{"compound": "beta-silicon nitride", "space_group": "P63/m, hexagonal", "system": "point defect S(N) (site 2 of 2), on 1 of 24 sublattice sites", "method": "GGA-PBE", "unit-cell parameter a [Å]": 7.735, "c-axis lattice parameter [Å]": 2.959, "⟨d⟩ from the doped site to its 3 NNs [Å]": 2.160, "volume change per atom [%]": 3.010}
{"compound": "cubic scandium trifluoride", "system": "point defect In(Sc), on 1 of 8 sublattice sites", "method": "GGA-PBE", "unit-cell parameter a [Å]": 4.077, "⟨d⟩ from the doped site to its 6 NNs [Å]": 2.073, "volume change per atom [%]": 1.105}
{"compound": "SnSiGe2", "space_group": "P1, triclinic", "method": "DFT-LDA", "unit-cell parameter a [Å]": 4.081, "unit-cell parameter b [Å]": 7.074, "c-axis lattice parameter [Å]": 10.77}
{"compound": "In4Se3S", "space_group": "P3m1", "system": "I substituting for Se (site 1 of 3), 1 in 12", "method": "PBE+D3(BJ)", "unit-cell parameter a [Å]": 4.024, "c-axis lattice parameter [Å]": 16.57, "⟨d⟩ from the doped site to its 3 NNs [Å]": 2.978, "volume change per atom [%]": 1.851}
{"compound": "gold", "space_group": "Im-3m, cubic", "experimental value": "Au (fcc, Fm-3m): density 19.29 g/cm³ (293 K)", "method": "GGA-PBE", "unit-cell parameter a [Å]": 3.320, "theoretical density [g/cm³]": 17.88, "average distance from each atom to its closest neighbor [Å]": 2.875, "shortest nearest-neighbor distance [Å]": 2.875}
{"compound": "Li3Ti8O16", "space_group": "P-4m2", "method": "GGA-PBEsol", "unit-cell parameter a [Å]": 5.909, "c-axis lattice parameter [Å]": 8.353}
{"compound": "Li2ZnGeO4", "space_group": "Pc", "system": "N substituting for O (site 3 of 4), 12.5% N", "method": "GGA-PBEsol", "unit-cell parameter a [Å]": 5.052, "unit-cell parameter b [Å]": 5.498, "c-axis lattice parameter [Å]": 8.158, "⟨d⟩ from the doped site to its 4 NNs [Å]": 1.980, "volume change per atom [%]": 1.459}
{"compound": "AuHf2", "space_group": "I4/mmm, tetragonal", "system": "point defect Zr(Hf), biaxial ε∥ = -0.75% on (001), doping level 1/18", "method": "GGA-PBEsol", "unit-cell parameter a [Å]": 3.185, "c-axis lattice parameter [Å]": 11.69, "⟨d⟩ from the doped site to its 12 NNs [Å]": 3.071, "volume change per atom [%]": 0.115}
{"compound": "MoZrLi2O6", "space_group": "R3, rhombohedral", "method": "GGA-PBE", "unit-cell parameter a [Å]": 5.223, "c-axis lattice parameter [Å]": 14.03}
{"compound": "β-bismuth monoiodide", "experimental value": "a = 14.353, b = 4.423, c = 10.476 Å (beta, monoclinic base-centred, single crystal, 296 K, single-crystal X-ray diffraction, on the paper's own axes)", "method": "r²SCAN+D3(BJ)", "unit-cell parameter a [Å]": 14.91, "unit-cell parameter b [Å]": 4.368, "c-axis lattice parameter [Å]": 10.69}
{"compound": "In6PAs3Sb2", "space_group": "P3m1, trigonal", "system": "point defect Hg(In) (site 1 of 6), Hg doping level: 4.17%", "method": "GGA-PBE", "unit-cell parameter a [Å]": 4.055, "c-axis lattice parameter [Å]": 21.10, "⟨d⟩ from the doped site to its 6 NNs [Å]": 2.950, "volume change per atom [%]": -0.220}
{"compound": "ReMoS2Te2", "space_group": "Imm2, orthorhombic", "method": "r2SCAN meta-GGA", "unit-cell parameter a [Å]": 7.014, "unit-cell parameter b [Å]": 7.348, "c-axis lattice parameter [Å]": 10.33}
{"compound": "ZnMgSSe", "space_group": "Pmm2, orthorhombic", "method": "GGA-PBE", "unit-cell parameter a [Å]": 4.021, "unit-cell parameter b [Å]": 4.056, "c-axis lattice parameter [Å]": 5.729}
{"compound": "Hf2TiN3", "space_group": "Immm", "method": "GGA-PBE", "unit-cell parameter a [Å]": 3.158, "unit-cell parameter b [Å]": 4.454, "c-axis lattice parameter [Å]": 9.453}
{"compound": "marcasite-type osmium diantimonide", "experimental value": "a = 5.941, b = 6.687, c = 3.211 Å (diffraction, on the paper's own axes), density 11.291 g/cm³ (loellingite)", "method": "r2SCAN meta-GGA", "unit-cell parameter a [Å]": 5.966, "unit-cell parameter b [Å]": 6.722, "c-axis lattice parameter [Å]": 3.242, "theoretical density [g/cm³]": 11.08, "average distance from each atom to its closest neighbor [Å]": 2.644, "shortest nearest-neighbor distance [Å]": 2.644}
{"compound": "Ga6SeS5", "system": "sheet", "method": "DFT-LDA", "unit-cell parameter a [Å]": 3.590, "unit-cell parameter b [Å]": 18.64, "thickness d from the bottommost to the topmost atom [Å]": 4.733}
{"compound": "Zn3S2Se", "space_group": "R3, rhombohedral", "method": "GGA-PBEsol", "unit-cell parameter a [Å]": 6.667, "c-axis lattice parameter [Å]": 18.97}
{"compound": "PbAu2P2", "space_group": "Cmcm, orthorhombic", "system": "point defect Mg(Au) (2-fold site), on 1 of 12 sublattice sites", "method": "r2SCAN meta-GGA", "unit-cell parameter a [Å]": 3.265, "unit-cell parameter b [Å]": 11.58, "c-axis lattice parameter [Å]": 11.24, "⟨d⟩ from the doped site to its 2 NNs [Å]": 2.527, "volume change per atom [%]": 0.603}
{"compound": "Fe2STe", "system": "2D form", "method": "GGA-PBE", "remark": "doubtful", "unit-cell parameter a [Å]": 3.723, "average distance from each atom to its closest neighbor [Å]": 2.245, "thickness d from the bottommost to the topmost atom [Å]": 2.749, "mean interatomic distance between tellurium and its 4 nearest neighbouring atoms [Å]": 2.483}
{"compound": "Mn2CoCuAl4", "space_group": "Pmmm", "method": "GGA-PBEsol", "unit-cell parameter a [Å]": 2.794, "unit-cell parameter b [Å]": 5.573, "c-axis lattice parameter [Å]": 6.325, "theoretical density [g/cm³]": 5.737, "average distance from each atom to its closest neighbor [Å]": 2.502, "mean interatomic distance between copper and its 12 nearest neighbouring atoms [Å]": 2.611}
{"compound": "ZnCdSSe", "space_group": "P3m1, trigonal", "system": "point defect Al(Zn), on 1 of 9 sublattice sites", "method": "GGA-PBE", "unit-cell parameter a [Å]": 4.113, "c-axis lattice parameter [Å]": 6.834, "⟨d⟩ from the doped site to its 4 NNs [Å]": 2.385, "volume change per atom [%]": 1.240}
{"compound": "Al2Sc5N7", "space_group": "C2/m, monoclinic", "method": "r2SCAN meta-GGA", "unit-cell parameter a [Å]": 10.28, "unit-cell parameter b [Å]": 3.095, "c-axis lattice parameter [Å]": 9.401, "lattice angle β of the conventional cell [deg]": 96.38}
{"compound": "In2SeS", "space_group": "P-6m2, hexagonal", "system": "point defect Ge(In) (next to 1 In and 3 Se), on 1 of 16 sublattice sites", "method": "PBE+D3(BJ)", "unit-cell parameter a [Å]": 3.941, "c-axis lattice parameter [Å]": 16.45, "⟨d⟩ from the doped site to its 4 NNs [Å]": 2.595, "volume change per atom [%]": -0.469}
{"compound": "Sn2Ir", "space_group": "Fm-3m, cubic", "experimental value": "a = 6.34 Å (cF12)", "method": "GGA-PBEsol", "unit-cell parameter a [Å]": 6.346, "theoretical density [g/cm³]": 11.16, "average distance from each atom to its closest neighbor [Å]": 2.748, "shortest nearest-neighbor distance [Å]": 2.748}